Calculated properties

CuIn3Se5 in P1 by Slack's formula on r²SCAN's elastic constants => Slack-model lattice thermal conductivity κL at 300 K 1.9 W/m·K
silver chromium diselenide (AgCrSe2) in R3m by Slack's formula on r²SCAN's elastic constants => Slack-model lattice thermal conductivity κL at 300 K 3.09 W/m·K; vs lab value: thermal conductivity = 0.55 W/(m K) (polycrystal, 295 K, laser flash diffusivity with DSC heat capacity)
crednerite (CuMnO2) by Slack's formula on r²SCAN+U's elastic constants => Slack-model lattice thermal conductivity κL at 300 K 4.9 W/m·K
magnesium aluminate spinel in Fd-3m by Slack's formula on r²SCAN+rVV10's elastic constants => Slack-model lattice thermal conductivity κL at 300 K 17.29 W/m·K; vs lab value: thermal conductivity = 15 W/(m K) (ceramic)
BeSiBiP in Cc by Slack's formula on r²SCAN's elastic constants => Slack-model lattice thermal conductivity κL at 300 K 14.8 W/m·K
AgNi2TeO6 in P1 by Slack's formula on r²SCAN+U's elastic constants => Slack-model lattice thermal conductivity κL at 300 K 3.94 W/m·K
Sr2TeBr2 in P-3m1 by Slack's formula on r²SCAN+rVV10's elastic constants => Slack-model lattice thermal conductivity κL at 300 K 1.2 W/m·K
ordered Mg0.5Zn0.5S in P-4m2 by Slack's formula on r²SCAN's elastic constants => Slack-model lattice thermal conductivity κL at 300 K 4.9 W/m·K